DFT results

tetragonal HfAgGa<sub>2</sub> (P4/mmm, tetragonal), neutral hafnium antisite on the gallium site (Hf<sub>Ga</sub>), supercell of 32 atoms | r2SCAN+rVV10 | density of electronic states g(E) within roughly 0.4 eV on either side of the Fermi level: 0.396 states/eV per atom
orthorhombic TaW<sub>2</sub>MoS<sub>8</sub> (Pmm2, orthorhombic), substitutional phosphorus impurity at the sulfur site (P<sub>S</sub>) (next to 2 Ta and 1 W), 1 of 16 replaced | r2SCAN+D3(BJ) | density of electronic states g(E) within roughly 0.4 eV on either side of the Fermi level: 0.230 states/eV per atom
tetragonal SrPbGe<sub>2</sub>O<sub>6</sub> (P4/mmm, tetragonal), neutral oxygen vacancy (V<sub>O</sub>) (site 1 of 2), supercell of 30 atoms | vdW-DF-cx (remark: doubtful: the average over energy may be far from the value at the Fermi level itself, and can even change the other way) | density of electronic states g(E) within roughly 0.4 eV on either side of the Fermi level: 0.007 states/eV per atom
platinum | DFT (r2SCAN) | density of electronic states g(E) within roughly 0.4 eV on either side of the Fermi level: 1.367 states/eV per atom
hexagonal ordered Ta<sub>0.5</sub>Nb<sub>0.5</sub>N (P-6m2, hexagonal) | DFT (PBE) | density of electronic states g(E) within roughly 0.4 eV on either side of the Fermi level: 0.187 states/eV per atom
rhombohedral CSi<sub>7</sub> (R3, rhombohedral), substitutional arsenic impurity at the silicon site (As<sub>Si</sub>) (site 3 of 3), 1 of 28 replaced | WC | density of electronic states g(E) within roughly 0.4 eV on either side of the Fermi level: 0.208 states/eV per atom
Fe3Co4Ni5 (Pm), Ru substituting for Co (next to 3 Co, 4 Fe and 5 Ni), 1 in 8 | DFT (PBEsol) | density of electronic states g(E) within roughly 0.4 eV on either side of the Fermi level: 0.986 states/eV per atom | spin polarization near the Fermi level: -27.82 % | net spin magnetisation per cell: 32.01 μB | maximum atom-resolved spin moment: 2.677 μB
monoclinic ordered Hf<sub>0.5</sub>Zr<sub>0.5</sub>H<sub>2</sub> (C2/m, monoclinic), neutral nitrogen in an interstitial position (N<sub>i</sub>), supercell of 24 atoms | RPBE | density of electronic states g(E) within roughly 0.4 eV on either side of the Fermi level: 0.278 states/eV per atom
rhombohedral Co<sub>3</sub>PdSi<sub>4</sub> (R3, rhombohedral), substitutional gallium impurity at the cobalt site (Ga<sub>Co</sub>), 1 of 12 replaced | DFT (PBEsol) | density of electronic states g(E) within roughly 0.4 eV on either side of the Fermi level: 0.385 states/eV per atom
1T-niobium disulfide (P-3m1, trigonal) | DFT (LDA) | density of electronic states g(E) within roughly 0.4 eV on either side of the Fermi level: 0.536 states/eV per atom
orthorhombic NbWCN (Pmma, orthorhombic), substitutional molybdenum impurity at the tungsten site (Mo<sub>W</sub>), dopant: Mo, 25% | rSCAN | density of electronic states g(E) within roughly 0.4 eV on either side of the Fermi level: 0.234 states/eV per atom
Ge3Si2C (P3m1), Sb substituting for Si (site 1 of 2), 1 in 8 | DFT (PBEsol) | density of electronic states g(E) within roughly 0.4 eV on either side of the Fermi level: 0.161 states/eV per atom
orthorhombic RuCuAl (Fmmm, orthorhombic), neutral ruthenium antisite on the copper site (Ru<sub>Cu</sub>), supercell of 24 atoms | AM05 | density of electronic states g(E) within roughly 0.4 eV on either side of the Fermi level: 0.614 states/eV per atom
cubic ordered Sn<sub>0.5</sub>Ge<sub>0.5</sub> (F-43m, cubic) | DFT (LDA) | density of electronic states g(E) within roughly 0.4 eV on either side of the Fermi level: 0.098 states/eV per atom
cubic ordered Ta<sub>0.25</sub>Nb<sub>0.75</sub>C (Pm-3m, cubic), neutral niobium vacancy (V<sub>Nb</sub>), supercell of 32 atoms | PW91 (remark: doubtful: the k-mesh, or the interpolation on it, may be too coarse) | density of electronic states g(E) within roughly 0.4 eV on either side of the Fermi level: 0.336 states/eV per atom
LuGa3 (Pm-3m) | DFT (PBEsol) (remark: doubtful) | density of electronic states g(E) within roughly 0.4 eV on either side of the Fermi level: 0.307 states/eV per atom
Na2IrO3 (C2/m) | DFT (LDA) | density of electronic states g(E) within roughly 0.4 eV on either side of the Fermi level: 0.516 states/eV per atom | spin polarization near the Fermi level: -32.53 % | maximum atom-resolved spin moment: 0.563 μB [measured: ordered moment = 0.22 μB (single crystal, for Ir, single-crystal neutron diffraction)]
AlB2-type HfB2 (P6/mmm), neutral H interstitial, 24-atom cell | DFT (LDA) | density of electronic states g(E) within roughly 0.4 eV on either side of the Fermi level: 0.128 states/eV per atom
hexagonal RbAu<sub>4</sub>In<sub>6</sub> (P-6m2, hexagonal), neutral gold antisite on the indium site (Au<sub>In</sub>) (4-fold site), supercell of 33 atoms | DFT (LDA) (remark: doubtful) | density of electronic states g(E) within roughly 0.4 eV on either side of the Fermi level: 0.328 states/eV per atom
LiIrGa2 (I4/mmm), Pd substituting for Ir, under +1.5% of biaxial strain in the (001) plane, 25% Pd | DFT (LDA) | density of electronic states g(E) within roughly 0.4 eV on either side of the Fermi level: 0.358 states/eV per atom
NbCo2 (Fd-3m), neutral Nb vacancy, 24-atom cell | DFT (PBE) | density of electronic states g(E) within roughly 0.4 eV on either side of the Fermi level: 1.418 states/eV per atom | spin polarization near the Fermi level: -0.39 % | net spin magnetisation per cell: 0.144 μB | maximum atom-resolved spin moment: 0.020 μB
hexagonal tungsten phosphide (P-6m2, hexagonal) | DFT (LDA) | density of electronic states g(E) within roughly 0.4 eV on either side of the Fermi level: 0.387 states/eV per atom
L12 TaCo3 (Pm-3m), neutral Ta vacancy, 32-atom cell | DFT (PBEsol) | density of electronic states g(E) within roughly 0.4 eV on either side of the Fermi level: 1.083 states/eV per atom | spin polarization near the Fermi level: -45.34 % | net spin magnetisation per cell: 17.48 μB | maximum atom-resolved spin moment: 1.040 μB
CdB4Sn (Pmmm) | optB88-vdW | density of electronic states g(E) within roughly 0.4 eV on either side of the Fermi level: 0.285 states/eV per atom
rock-salt GaTe (Fm-3m) | PBE+D3 | density of electronic states g(E) within roughly 0.4 eV on either side of the Fermi level: 0.351 states/eV per atom
MnPdGe (P-62m), Co substituting for Mn, 1 in 9 | DFT (PBEsol) | density of electronic states g(E) within roughly 0.4 eV on either side of the Fermi level: 0.497 states/eV per atom | spin polarization near the Fermi level: -46.47 % | net spin magnetisation per cell: 27.26 μB | maximum atom-resolved spin moment: 3.438 μB
tetragonal YLaSb<sub>2</sub>Te<sub>2</sub> (P4mm, tetragonal), neutral antimony vacancy (V<sub>Sb</sub>), supercell of 24 atoms | DFT (PBE) (remark: doubtful) | density of electronic states g(E) within roughly 0.4 eV on either side of the Fermi level: 0.277 states/eV per atom
rhombohedral Zr<sub>3</sub>CN (R3c, rhombohedral), neutral carbon vacancy (V<sub>C</sub>), supercell of 30 atoms | DFT (PBEsol) | density of electronic states g(E) within roughly 0.4 eV on either side of the Fermi level: 0.643 states/eV per atom
trigonal Ga<sub>3</sub>AlN<sub>3</sub>P (P3m1, trigonal) | DFT (PBEsol) | density of electronic states g(E) within roughly 0.4 eV on either side of the Fermi level: 0.065 states/eV per atom
Si3C2Ge (P21), As substituting for C (site 1 of 2), 1 in 8 | DFT (PBE) | density of electronic states g(E) within roughly 0.4 eV on either side of the Fermi level: 0.169 states/eV per atom
hexagonal YRu<sub>3</sub>B<sub>2</sub> (P6/mmm, hexagonal), substitutional phosphorus impurity at the boron site (P<sub>B</sub>), dopant: P, 16.7% | DFT (PBEsol) | density of electronic states g(E) within roughly 0.4 eV on either side of the Fermi level: 0.571 states/eV per atom
monoclinic molybdenum ditelluride | PBE+rVV10L | density of electronic states g(E) within roughly 0.4 eV on either side of the Fermi level: 0.368 states/eV per atom